First-principles data

DFT (r2SCAN) run on orthorhombic perovskite neodymium scandate finished: electronic permittivity = 4.53, ionic permittivity = 19.3, refractive index = 2.13, birefringence = 0.055, reflectance below the gap = 0.130, electronic polarisability = 8.37 Å³ per formula unit; vs lab value: NdScO3 (Pnma): refractive index 2.15 (film, ellipsometry at 400 nm)
DFT (r2SCAN) run on Mg5ZnO6 in C2/m, monoclinic, at 300 K finished: lattice thermal conductivity = 18 W/(m K), isotopically pure lattice thermal conductivity = 19 W/(m K), lattice thermal conductivity in 100 nm grains = 10 W/(m K), lattice thermal diffusivity = 5.4 mm²/s, isochoric heat capacity = 3.35 MJ/(m³ K), heat capacity weighted anharmonic linewidth percent of frequency = 1.2
r²SCAN+rVV10 run on Cu3TaTe3Se in R3m, rhombohedral (remark: without LO-TO splitting) finished: top optical phonon = 268 cm-1
r²SCAN+rVV10 run on In2GeS in I-42d, tetragonal, at 600 K finished: frequency below which heat is carried (50%) = 35 cm-1, frequency below which heat is carried (90%) = 89 cm-1